Calculations on PdCs₂F₆ (Fm-3m) (on the lattice of Fr2PdF6) with GGA-PBEsol yield a ν (Hill average) of 0.283, a longitudinal sound velocity v_l (polycrystalline) of 2.213 km s⁻¹, a polycrystalline shear wave velocity of 1.217 km s⁻¹ and a θ_D from the mean sound velocity of 146.2 K.

With BLYP, we obtain for Zn₂Ni₂PtIrTi₂ (P-4m2) (remark: doubtful: it includes the strain energy of another functional's geometry) an E_f of -0.54 eV per atom.

With WC, we obtain for FeNbTa₂Zr₂ (C2/m) (remark: doubtful: the average over energy may be far from the value at the Fermi level itself, and can even change the other way) a D(E) averaged from about 0.2 eV below to about 0.2 eV above E_F of 0.884 states/eV per atom.

With rev-vdW-DF2, we obtain for SnSb2Te4 (R-3m) (at 3 GPa) an atomic volume of 30.6 Å³/atom. In experiments on SnSb2Te4 (R-3m) at ambient pressure, the volume is 31.94 Å³/atom (diffraction).

Calculations on GeI₄ (C2/c) with r2SCAN+D3(BJ) (remark: doubtful) yield a harmonic mean of the directional hole effective masses of 1.998 m0.

Calculations on tetragonal AuCsBr₃ perovskite (-1.6% biaxial strain in the (001) plane) with r²SCAN yield a calculated bandgap of 0.50 eV. Measurements on unstrained AuCsBr3 (I4/mmm) find a band gap of 1.6 eV.

With HSE12, we obtain for FePO₄ (I4₁/a) (at 6 GPa) a net magnetization of 0.83 μ_B/atom.

With RPA@r2SCAN, we obtain for CrMg₃O₆ (R3) an E_f of -2.35 eV per atom.

With HSE, we obtain for VTaNa₂S₄ (P-62m) (remark: doubtful: two programs disagree under PBEsol) a median optical transition energy of 4.063 eV.

Calculations on Heusler AlCo₂Nb (-1% uniaxial strain along [001]) with LDA+SOC yield a D(E) averaged from about 0.2 eV below to about 0.2 eV above E_F of 0.770 states/eV per atom, a largest local spin magnetic moment μ_spin of 0.815 μB and a largest orbital moment magnitude on any atom of 0.031 μB. In the lab, unstrained AlCo2Nb (Fm-3m) shows an ordered moment of 0.67 μB (for Co).

Calculations on Sc₃GaN₄ (Imm2) with GGA-PBEsol yield a CBM effective mass of 0.52 m0.

Calculations on Hf₂LiCl₆ (P-31m) with LDA yield an E_f of -1.79 eV per atom.

With r²SCAN, we obtain for Fe₂Ba₃O₅ (Immm) an E_f of -2.31 eV per atom.

With HSEsol, we obtain for Mn₄Sr₂Si₃Ge (Amm2) (at 8 GPa) a calculated bandgap of 0.00 eV.

With LDA, we obtain for Xe (Fm-3m) (at 8 GPa) a CBM effective mass of 0.41 m0.

With HSE, we obtain for AgCsS₃ (C2/c) an atomic volume of 30.8 Å³/atom.

With HSE, we obtain for TiCu₂MgO₄ (I-4) an atomic volume of 12.1 Å³/atom.

With PET-OMAD-S (machine-learned potential), we obtain for BiGaPt₂Zr₂ (I-42d) (-1% biaxial strain in the (110) plane) an E_strained − E_unstrained of 3.064 meV/atom and an average in-plane stress (tensile positive) of -2.431 GPa.

Calculations on NbTiO₄ (I-4m2) with GGA-PBEsol yield a net magnetization of 0.09 μ_B/atom.

With r²SCAN, we obtain for CoFe₇ (R-3m) a D(E) averaged from about 0.2 eV below to about 0.2 eV above E_F of 0.602 states/eV per atom, a DOS spin polarization near E_F of -56.88 % and a largest local spin magnetic moment μ_spin of 2.802 μB.

With MACE-MPA-0 (machine-learned potential), we obtain for MgCdO2 (P4/mmm) a B_0 of 138 GPa.

With MS2, we obtain for Ga₂NiTa (P4/mmm) a D(E) averaged from about 0.2 eV below to about 0.2 eV above E_F of 0.495 states/eV per atom.

With TPSS, we obtain for Si₄H₁₁NO₂Te (Pmn2₁) a CBM effective mass of 1.30 m0.

Calculations on GaGdO₃ (Pm-3m) (on the lattice of LaGaO3) with GGA-PBEsol yield a largest local spin magnetic moment μ_spin of 6.778 μB and a median optical transition energy of 6.856 eV.